First-principles data

| crystal | symmetry | system | method | remark | result | measured |
|---|---|---|---|---|---|---|
| iridium rhodium germanide (IrRhGe4) | P4/mmm | - | PET-OMat-S (machine-learned potential) | - | elastic stiffness constant C44 10.09 GPa; Poisson's ratio νH in the Hill approximation 0.453; polycrystalline longitudinal sound velocity 3.938 km s⁻¹; transverse wave speed cT in a polycrystalline solid 1.160 km s⁻¹; θD from elastic constants 150.8 K | - |
| scandium nickel aluminum silicide (Sc2Ni4AlSi3) | P-4m2 | - | PET-OMat-S (machine-learned potential) | - | heat of formation -0.76 eV per atom | - |
| intermetallic PtInPb | P4/nmm | - | r²SCAN | - | heat of formation -0.43 eV per atom | - |
| intermetallic NbPt3 | Pmmn | +0.5% equibiaxial strain in (001) | r²SCAN | - | unit-cell edge length a 4.613 angstrom; lattice parameter b 5.600 angstrom; unit cell dimension c 4.877 angstrom; D_calc 17.87 g/cm^3; average nearest-neighbor distance ⟨dNN⟩ 2.782 angstrom; shortest Pt–X distance (X in the first shell) 2.782 angstrom | NbPt3 (Pmmn): a = 4.564, b = 5.534 Å (cell quoted from ICSD 645212, on the paper's own axes) |
| GaAl3P4 | Amm2 | - | PBEsol+D3 | - | hole effective mass mh* harmonically averaged over directions 0.301 m_e | - |
| rubidium manganese oxide (Rb4Mn2O5) | C2/c | - | r²SCAN | - | calculated lowest unoccupied minus highest occupied band energy on the Brillouin-zone sampling grid (can exceed the band gap, 0 if smaller than 0.1 eV) 0.21 eV | - |
| Co7Ge | Pmm2 | - | PBEsol | - | calculated band-gap energy 0.00 eV | - |
| intermetallic Mn3CoSn4 | P4/mmm | - | MACE-MPA-0 (machine-learned potential) | doubtful: it relaxed to a cell whose proportions differ from the given one's by over 8% | heat of formation 0.19 eV per atom | - |